Simulation summary

At the LDA level, In3Mg8(100) surface (space group C2/m, no. 12) (14.4 Å film) shows a work function φ of 3.80 eV.
According to N12-SX, GaCu2AsSe4 (space group I-42m, no. 121) has a calculated bandgap energy of 0.52 eV.
At the r²SCAN level, ZnCaCl4 (space group I4_1/a, no. 88) shows a m_e* of 0.42 m_0.
According to PBEsol, a neutral Ag antisite on the Pd site (Ag(Pd)) (site 3 of 7) in AgPd14Rh (space group Amm2, no. 38) (48-atom cell, from the pure elements) has an energy of formation of 0.02 eV.
At the OFR2 level, an In-on-Sb substitution (In(Sb)) in Y4Sb3 (space group I-43d, no. 220) (1 in 12) (remark: doubtful: it includes the strain energy of another functional's geometry) shows a substitution energy E_sub of 1.43 eV.
At the PET-MAD-S 1.6 (machine-learned potential) level, Rh3Ir (space group I4/mmm, no. 139) shows an atomic volume of 13.8 Å3/atom.
According to r²SCAN, a neutral In antisite on the Mg site (In(Mg)) (9-fold site) in In2Mg5Sr (space group Immm, no. 71) (24-atom cell, from the pure elements) has an energy of formation of -0.27 eV.
According to PBEsol+U, Zn2Cd3SeTe4 (space group R3m, no. 160) has a calculated largest energy gap near the Fermi level of 0.449 eV and a calculated energy separation between the highest filled and lowest empty states of 0.449 eV.
At the HSE06 level, AlIn4AsSb4 (space group Imm2, no. 44) shows a calculated largest energy gap near the Fermi level of 0.499 eV and a calculated energy separation between the highest filled and lowest empty states of 0.499 eV.
At the HSE06 level, a neutral Te monovacancy (V(Te)) (site 1 of 2) in SnY4PTe2 (space group P2/m, no. 10) (32-atom cell) shows a density of states N(E) averaged over approximately E_F ± 0.4 eV of 0.329 states/eV per atom.
According to r²SCAN, AuCu3-type In3Yb has an atomic volume of 24.4 Å3/atom. Experimentally, it has a volume of 24.60 Å³/atom (diffraction).
According to SevenNet-l3i5 (machine-learned potential), CaSrSb2O2Se3 (space group Cm, no. 8) has a heat of formation of -1.50 eV per atom.
According to LDA (VWN), the (101) surface of Rh2CoAl3 (space group P4/mmm) (11.1 Å film) (remark: doubtful: it includes the strain energy of another functional's geometry) has a specific surface energy of 2.83 J/m².
At the PBEsol level, GaLa2Te (space group Cmcm, no. 63) shows a density of states N(E) averaged over approximately E_F ± 0.2 eV of 0.778 states/eV per atom, a VRH shear modulus G of 28.20 GPa, a Hill-averaged Young's modulus of 72.44 GPa, a Poisson's ratio (Voigt–Reuss–Hill average) of 0.284, a longitudinal wave speed c_L in a polycrystal of 3.782 km/s and a polycrystalline transverse sound velocity of 2.076 km/s.
According to r2SCAN+SOC, IrTi2Ge2(100) surface (space group P4/mnc, no. 128) (12.8 Å film) has a density of states N(E) averaged over approximately E_F ± 0.2 eV of 0.576 states/eV per atom.
According to PBEsol, In2F3(110) surface (space group C2/m, no. 12) (8.2 Å film) has an electron affinity of 3.82 eV.
At the HSEsol level, HfZn3Al2Ga (space group C2/m) shows a calculated bandgap energy of 0.00 eV.
According to PBEsol, TaCa3N3(001) surface (space group Cmcm, no. 63) (7.6 Å film) has a specific surface energy of 0.84 J/m².
At the r²SCAN level, a neutral Zn monovacancy (V(Zn)) (site 3 of 3) in Zn4PdPt3Ba2 (space group P-4m2, no. 115) (30-atom cell) shows an average outward displacement of the defect's nearest neighbors of -0.060 Å and a displacement d_max of the most displaced host atom of 0.484 Å.
According to HSE06, a Mo-on-Ta substitution (Mo(Ta)) (site 1 of 2) in ordered Ta0.375Nb0.625N (space group P-6m2, no. 187) (16.7% Mo) has a density of states N(E) averaged over approximately E_F ± 0.4 eV of 0.151 states/eV per atom.
At the rVV10 level, a Cl-on-Se substitution (Cl(Se)) (site 3 of 7) in Ga7InTeSe7 (space group P3m1, no. 156) (1 in 21) (remark: doubtful) shows a total magnetization of the cell of 0.272 Bohr magnetons and a largest on-site spin moment of 0.017 Bohr magnetons.
At the HSE06 level, Ga2Mg5(001) surface (space group C2/c, no. 15) (6.8 Å film) shows a density of states N(E) averaged over approximately E_F ± 0.2 eV of 0.289 states/eV per atom.
According to HSE06, CdMgSeTe(11-20) surface (space group R3m, no. 160) (6.6 Å film) has a calculated bandgap energy of 2.74 eV.
At the HISS+SOC level, the (11-20) surface of Ba2Zn2O2SeTe (space group P3m1) (8.4 Å film) shows a calculated bandgap energy of 3.19 eV.